Computed values

compound  space group  case  method  remark  result  measured
NiCu2Co  C2/m  -  MACE-MPA-0 (machine-learned potential)  -  volume per atom 11.4 Å3/atom  -
CrZnF6  R-3  +2.4% uniaxial deformation along [0001]  GAM  -  net magnetic moment μ 0.25 Bohr magnetons per atom  -
Zn2Cd3Se2Te3  Imm2  at 2 GPa  HSE06 hybrid DFT  -  calculated band gap Eg 1.60 eV  -
lead hafnium oxide (PbHfO3)  R3m  -0.75% isotropic strain within the (0001) plane  WC  -  calculated band gap Eg 2.97 eV  unstrained PbHfO3 (perovskite, Pbam): band gap 3.4 eV (optical measurement)
SrTe  Pm-3m  on the lattice of BaTe  evGW@r2SCAN  -  calculated band gap Eg 2.01 eV  unstrained SrTe (Fm-3m): smallest direct gap 3.6 eV (optical spectroscopy)
Zr2VC3  I4/mmm  -  PET-OMat-S (machine-learned potential)  -  lowest ω_opt(Γ) (< 0 if imaginary) 154.8 cm^-1  -
Li2NbPO6  R-3  -  DFT (PBEsol)  doubtful  me* 1.69 m₀  -
Mo2V5  R-3m  fixed Nb5Mo2 cell  PET-OMat-S (machine-learned potential)  -  lowest ω_opt(Γ) (< 0 if imaginary) 98.27 cm^-1  -
ordered Mg0.4Zn0.6Se0.6Te0.4  Cm  -  HSE06 hybrid DFT  -  calculated band gap Eg 2.36 eV  -
In2Ag2MgSr  P-3m1  strained +1.5% in shear between [1-100] and [0001]  DFT (PBEsol)  -  lowest ω_opt(Γ) (< 0 if imaginary) 51.48 cm^-1  -
titanium orthosilicate (TiSiO4)  Pnc2  -  DFT (PBEsol)  -  volume per atom 8.9 Å3/atom  -
Ag2Co5  I4/mmm  -  DFT (PBEsol)  -  volume per atom 12.3 Å3/atom  -
Sr4TiSnO8  C2/m  -  r2SCAN meta-GGA  -  volume per atom 14.2 Å3/atom  -
AlRuNb4C2  P-6m2  -  PET-OMat-S (machine-learned potential)  -  C44 81.99 GPa; VRH Poisson's ratio 0.290; longitudinal wave velocity of the polycrystalline aggregate 6.548 km s⁻¹; isotropic aggregate VS 3.561 km s⁻¹; ΘD (elastic) 485.5 K  -
ordered In0.5Ga0.5P0.25As0.75  P3m1  +3.6% uniaxial deformation along [0001]  r2SCAN meta-GGA  -  lowest ω_opt(Γ) (< 0 if imaginary) 41.33 cm^-1  -
ordered Sn0.2Si0.8  C2/m  -  r2SCAN meta-GGA  without LO-TO splitting  ω_max(Γ) 495 cm^-1  -
Ga3PdIr2  P4/mmm  -  DFT (PBEsol)  -  density of states within about 0.2 eV of the Fermi energy 0.245 states/eV per atom; G_Hill 60.99 GPa; E_Hill 166.7 GPa; C11 356.5 GPa; C12 106.4 GPa; C13 177.5 GPa  -
HgCu2GeS2Te2  C2  -  MACE-MPA-0 (machine-learned potential)  -  lowest ω_opt(Γ) (< 0 if imaginary) 33.10 cm^-1  -
CuNiIrBa  R3m  +0.8% isotropic strain within the (0001) plane  PET-OMat-S (machine-learned potential)  -  volume per atom 21.6 Å3/atom  -
In2AlZnSr2  P1  -  r2SCAN meta-GGA  -  density of states within about 0.4 eV of the Fermi energy 0.358 states/eV per atom; maximum phonon frequency at Γ (simulation cell) 241.5 cm^-1  -
ScY3C2Te2  P3m1  fixed Y3ScC2Se2 cell  optB88-vdW  -  calculated band gap Eg 0.00 eV  -
Al2GaNP2  Imm2  P = 3 GPa  PET-OMAD-S+D3(BJ) (machine-learned potential)  -  volume per atom 15.9 Å3/atom  -
YCa2S3  P-3m1  -  r2SCAN meta-GGA  -  ρ(300 K) 35.9 μΩ cm  -
PbRu2O6  P-31m  -  SevenNet-l3i5 (machine-learned potential)  -  lowest ω_opt(Γ) (< 0 if imaginary) 73.54 cm^-1  -